First-principles data

* β-brass (CuZn) (Pm-3m): r2SCAN meta-GGA volume per atom 12.4 Å³ per atom; vs measured: volume 12.77 Å³/atom (diffraction)
* YRh3Ge2 (P63/mmc): r2SCAN meta-GGA volume per atom 16.3 Å³ per atom
* C5H4N4S (Ibam): r²SCAN+rVV10 volume per atom 10.8 Å³ per atom; vs measured: volume 11.29 Å³/atom (298 K, diffraction)
* HfTa(PO4)3 (R3c): r2SCAN meta-GGA volume per atom 14.7 Å³ per atom
* TlIrF6 (R-3): r2SCAN meta-GGA volume per atom 15.6 Å³ per atom
* Ba3Al2Si4 (C2/m): r2SCAN meta-GGA volume per atom 26.8 Å³ per atom
* Zr2CuAl5 (Pbam): r2SCAN meta-GGA volume per atom 16.6 Å³ per atom
* Ca4CuGa3 (Pmm2): r2SCAN meta-GGA volume per atom 25.6 Å³ per atom
* Y4PdAg3 (P4/mmm): r2SCAN meta-GGA volume per atom 23.2 Å³ per atom
* CaGeS2 (Pmn21): r2SCAN meta-GGA volume per atom 22.1 Å³ per atom
* C7H9FO3 (P212121): r²SCAN+rVV10 volume per atom 9.0 Å³ per atom
* BiMgIO6 (P312): r2SCAN meta-GGA volume per atom 13.0 Å³ per atom
* Mg4Au2In5 (P2/m): r2SCAN meta-GGA volume per atom 21.7 Å³ per atom
* C12H10Br2N2Zn (P-1): r²SCAN+rVV10 volume per atom 11.7 Å³ per atom
* FeTiF6 (P-1): r²SCAN+U volume per atom 13.4 Å³ per atom
* CaAu3Si2 (C2/m): r2SCAN meta-GGA volume per atom 19.3 Å³ per atom